First-principles data

TaVO5 (Pnma), biaxial ε_∥ = -3.6%, (001) plane; r2SCAN meta-GGA; mean biaxial stress (tension positive): -6.304 GPa
AgInCuSn (Pm), uniaxial strain ε = -2% along [001]; GGA-PBEsol; distance from Ag to its farthest first-shell neighbor: 3.298 Å; mean transverse strain ε_trans: 0.744 %
VAlO3 (R32); AM05 (remark: doubtful: the average over energy may be far from the value at the Fermi level itself, and can even change the other way); density of states within about 0.2 eV of the Fermi energy: 0.490 states/eV per atom
ordered ZnS0.5Se0.5 (R3m), uniaxial strain ε = +0.8% along [0001]; Stillinger-Weber (force field); strain energy per atom: 0.473 meV/atom; uniaxial stress σ (positive in tension): 0.889 GPa
Al3InN2As2 (P3m1), 33% unlike-species pairs, P3m1 ordering; revPBE+D3(BJ); density of states within about 0.4 eV of the Fermi energy: 0.094 states/eV per atom
Bi4AsO4Br (C2/m); GGA-PBE; formation energy per atom: -0.91 eV per atom
rhombohedral lanthanum orthoferrite (R-3c), AFM stacking of FM (0001) layers; WC; maximum atom-resolved spin moment: 3.670 Bohr magnetons [observed: LaFeO3 (Pnma): ordered moment 3.77 μB (powder, for Fe, time-of-flight neutron diffraction)]
Ge9Sn2Si (Cm); GFN1-xTB (tight binding); average volume per atom: 25.2 Å^3/atom
TiHf2NbO8 (Pmmm), biaxial ε_∥ = +1.2%, (100) plane; SCAN; maximum atom-resolved spin moment: 0.391 Bohr magnetons
Ni2Cu3 (C2/m), biaxial ε_∥ = -1.2%, (001) plane; r2SCAN meta-GGA; theoretical band gap: 0.00 eV
Au2P3 (C2/m), uniaxial strain ε = +1.5% along [001]; r2SCAN meta-GGA; theoretical band gap: 0.00 eV
CdSnGa4O8 (F-43m); HSE06@PBE; theoretical minimum vertical band gap: 2.310 eV
CuInW2O8 (P2), uniaxial strain ε = +2% along [001]; GGA-PBEsol; theoretical minimum vertical band gap: 0.622 eV
rock-salt titanium monocarbide (Fm-3m), under biaxial strain of +3% in the (111) plane, other dimensions fixed; GFN1-xTB (tight binding) (remark: without LO-TO splitting); ω_max(Γ): 318 1/cm
SnH (P4_2/mmc); rev-vdW-DF2; formation energy per atom: 0.43 eV per atom
CoPdNiSi6 (Imm2), +1.6% uniaxial strain along [010], other dimensions held; SCAN; density of states within about 0.2 eV of the Fermi energy: 0.158 states/eV per atom
Pt2Sn3 (P6_3/mmc); PET-OMat-S (machine-learned potential); B_0: 103 GPa
ordered Sc0.6Ga0.4N (I4/mmm); r2SCAN meta-GGA; theoretical minimum vertical band gap: 0.599 eV
CdGeSb2Te5 (P3m1), biaxial ε_∥ = -1.5%, (0001) plane; rev-vdW-DF2; lattice parameter a: 4.256 Å; c lattice constant: 17.17 Å; density ρ: 6.576 g/cc; avg. NN distance r_NN: 3.002 Å; minimum first-shell coordination distance d_min of Cd: 3.009 Å; distance from Cd to its farthest first-shell neighbor: 3.030 Å
Ag2Tl2AsCl (Pmn2_1), uniaxial strain ε = +2% along [001]; GGA-PBE; lattice parameter a: 4.466 Å; unit cell dimension b: 9.213 Å; c lattice constant: 8.457 Å; density ρ: 7.014 g/cc; avg. NN distance r_NN: 2.698 Å; minimum first-shell coordination distance d_min of Ag: 2.437 Å
Cs3Ta2NbO9 (P-3m1); GGA-PBE; CBM effective mass: 0.41 mₑ
ZrTi3Si3Ge (Pm), biaxial ε_∥ = -1.5%, (010) plane; GGA-PBEsol; average volume per atom: 15.2 Å^3/atom
CrMoN2 (R-3m), on the lattice of CrNbN2; LAK; theoretical band gap: 0.00 eV
ZrHfGeN (R3m); PET-MAD-S 1.6 (machine-learned potential); average volume per atom: 15.6 Å^3/atom
Co2Ni2SiGe (P3m1); SevenNet-l3i5 (machine-learned potential); G_VRH: 32.70 GPa; Young's modulus E in the Hill approximation: 93.33 GPa; elastic constant C11: 320.1 GPa; elastic constant C12: 236.3 GPa; elastic constant C13: 125.8 GPa; elastic constant C33: 321.2 GPa
CsCl-type lithium auride; DFT-LDA; theoretical band gap: 0.00 eV
ordered Ge0.25Si0.75 (P3m1); r2SCAN meta-GGA; B_0: 91 GPa
Ba2GaTaO6 (P4/mmm), biaxial ε_∥ = +1.2%, (100) plane; MACE-MPA-0 (machine-learned potential) (remark: without LO-TO splitting); ω_max(Γ): 660 1/cm
MgCdS2 (R-3m), -1.6% uniaxial strain along [11-20]; GGA-PBE; hole effective mass (harmonic mean over directions): 0.765 mₑ; strain energy per atom: 1.793 meV/atom; uniaxial stress σ (positive in tension): -1.749 GPa
MgSiN2 (R-3m); PET-OMat-S+D3(BJ) (machine-learned potential); total energy with respect to the Pna21 structure: 208.3 meV/atom
In4PAs2Sb (Pm), uniaxial strain ε = -1% along [010]; DFT-LDA; average volume per atom: 28.1 Å^3/atom
FeCuB8 (C2/m); revPBE; theoretical band gap: 0.00 eV